Q: What does PBE give for Ge2SiC in Pmm2 (at 2.5 GPa)?
A: The density of states within about 0.4 eV of the Fermi level is 0.130 states/eV per atom.

Q: What does PBEsol give for yttrium sesquicarbide in I-43d (-1.5% uniaxial strain parallel to [111])?
A: The density of states within about 0.4 eV of the Fermi level is 0.346 states/eV per atom, the energy relative to the unstrained cell is 0.779 meV/atom and the uniaxial stress, positive in tension is -1.788 GPa.

Task: estimate the rev-vdW-DF2 result for SbB2P3 in Cmcm.
Answer: density of states within about 0.4 eV of the Fermi level 0.315 states/eV per atom

Q: What does PBE+D4 give for AuInTe2 in P-6m2 (at 1 GPa)?
A: The density of states within about 0.4 eV of the Fermi level is 0.450 states/eV per atom.

Q: What does PBE give for In3Al3N4P2 in P3m1 (at 6 GPa)?
A: The density of states within about 0.4 eV of the Fermi level is 0.094 states/eV per atom.

Q: What does PBEsol give for cobalt ferrite in Fd-3m (-3% (001) biaxial strain, out-of-plane dimension fixed)?
A: The density of states within about 0.4 eV of the Fermi level is 0.778 states/eV per atom, the spin polarisation near the Fermi level is -86.04 %, the largest spin moment on one atom is 2.087 μB, the energy relative to the unstrained cell is 29.87 meV/atom and the mean in-plane stress, positive in tension is -17.37 GPa.

Task: estimate the optB88-vdW result for Nb3AlC2 in P63/mmc.
Answer: density of states within about 0.4 eV of the Fermi level 0.297 states/eV per atom

Q: What does PBEsol give for ZrWNi in Imma (without spin polarization)?
A: The density of states within about 0.4 eV of the Fermi level is 1.230 states/eV per atom.

Task: estimate the PBE+D3(BJ) result for AlBAs2 in P-6m2.
Answer: density of states within about 0.4 eV of the Fermi level 0.350 states/eV per atom

Q: What does r2SCAN+rVV10 give for MnRu2Al in I4/mmm (-2% biaxial strain in the (001) plane)?
A: The density of states within about 0.4 eV of the Fermi level is 0.436 states/eV per atom and the largest spin moment on one atom is 2.792 μB.

Q: What does PW91 give for LaRu3Si2 in P6/mmm (P63/m before relaxation)?
A: The density of states within about 0.4 eV of the Fermi level is 0.859 states/eV per atom.

Q: What does PBEsol give for Ta3Nb3CN5 in P4mm?
A: The density of states within about 0.4 eV of the Fermi level is 0.397 states/eV per atom.

Q: What does r2SCAN give for ZrTiN2 in P2/m?
A: The density of states within about 0.4 eV of the Fermi level is 0.379 states/eV per atom.

Task: estimate the AM05 result for Hf3CN2 in C2/m.
Answer: density of states within about 0.4 eV of the Fermi level 0.248 states/eV per atom

Q: What does PBEsol give for Ta6VC7 in Immm?
A: The density of states within about 0.4 eV of the Fermi level is 0.374 states/eV per atom.

Q: What does r2SCAN give for Ni3AgCu2Sn2 in Cmmm?
A: The density of states within about 0.4 eV of the Fermi level is 0.487 states/eV per atom.

Q: What does PBE give for MgCdCo4O6 in Cm (remark: not the ground state)?
A: The density of states within about 0.4 eV of the Fermi level is 0.392 states/eV per atom, the spin polarisation near the Fermi level is -88.45 % and the largest spin moment on one atom is 2.532 μB.

Q: What does WC give for TiMo2ReS8 in P3m1 (+3% isotropic strain within the (0001) plane) (remark: doubtful)?
A: The density of states within about 0.4 eV of the Fermi level is 0.292 states/eV per atom.

Q: What does LDA give for W3VS7Se in P3m1 (-2.4% biaxial strain in the (0001) plane)?
A: The density of states within about 0.4 eV of the Fermi level is 0.222 states/eV per atom and the largest spin moment on one atom is 0.001 μB.

Q: What does BLYP give for Zr6NbN7 in R-3m (-1% isotropic strain within the (0001) plane)?
A: The density of states within about 0.4 eV of the Fermi level is 0.337 states/eV per atom.

Task: estimate the PBE result for Sr4P3 in I-43d (remark: doubtful).
Answer: density of states within about 0.4 eV of the Fermi level 0.622 states/eV per atom

Task: estimate the PBEsol result for Si2CGe in Cm (-2.4% uniaxial strain parallel to [100]).
Answer: density of states within about 0.4 eV of the Fermi level 0.149 states/eV per atom, energy relative to the unstrained cell 5.638 meV/atom and uniaxial stress, positive in tension -4.955 GPa

Q: What does PBE give for Ti7NiSi8 in Cm (+1.6% biaxial strain in the (100) plane)?
A: The density of states within about 0.4 eV of the Fermi level is 0.519 states/eV per atom, the energy relative to the unstrained cell is 5.686 meV/atom and the mean in-plane stress, positive in tension is 3.760 GPa.

Q: What does r2SCAN give for WSnS4 in Imma (+1% [010] uniaxial strain, lateral dimensions fixed)?
A: The density of states within about 0.4 eV of the Fermi level is 0.357 states/eV per atom, the energy relative to the unstrained cell is 0.358 meV/atom and the uniaxial stress, positive in tension is 0.484 GPa.

Task: estimate the PBEsol result for Pt8GeSi7 in Cm (+1% (010) biaxial strain, out-of-plane dimension fixed).
Answer: density of states within about 0.4 eV of the Fermi level 0.258 states/eV per atom, energy relative to the unstrained cell 4.002 meV/atom and mean in-plane stress, positive in tension 4.035 GPa

Q: What does PBEsol give for PdCrO2 in C2/m (-1% isotropic strain within the (001) plane)?
A: The density of states within about 0.4 eV of the Fermi level is 0.329 states/eV per atom, the largest spin moment on one atom is 2.499 μB, the energy relative to the unstrained cell is 2.047 meV/atom and the mean in-plane stress, positive in tension is -2.697 GPa.
When PdCrO2 (R-3m) is measured, the ordered moment is 2.2 μB (for Cr, at 2 K, by neutron diffraction, on a single crystal).

Q: What does WC give for Ge2Sn in P3m1?
A: The density of states within about 0.4 eV of the Fermi level is 0.134 states/eV per atom.

Q: What does PBE give for Nb8C5N in Cmmm?
A: The density of states within about 0.4 eV of the Fermi level is 0.415 states/eV per atom.

Task: estimate the LDA result for Mg14SnSb in Amm2.
Answer: density of states within about 0.4 eV of the Fermi level 0.408 states/eV per atom

Task: estimate the revPBE result for TaMo2ReS8 in P-6m2.
Answer: density of states within about 0.4 eV of the Fermi level 0.390 states/eV per atom

Q: What does LDA give for Ru5CuAl6 in Cmmm (-3.6% uniaxial strain along [001])?
A: The density of states within about 0.4 eV of the Fermi level is 0.495 states/eV per atom.

Task: estimate the rSCAN result for NbTiSi4 in C2/m (+1.5% biaxial strain in the (001) plane, other dimensions held).
Answer: density of states within about 0.4 eV of the Fermi level 0.394 states/eV per atom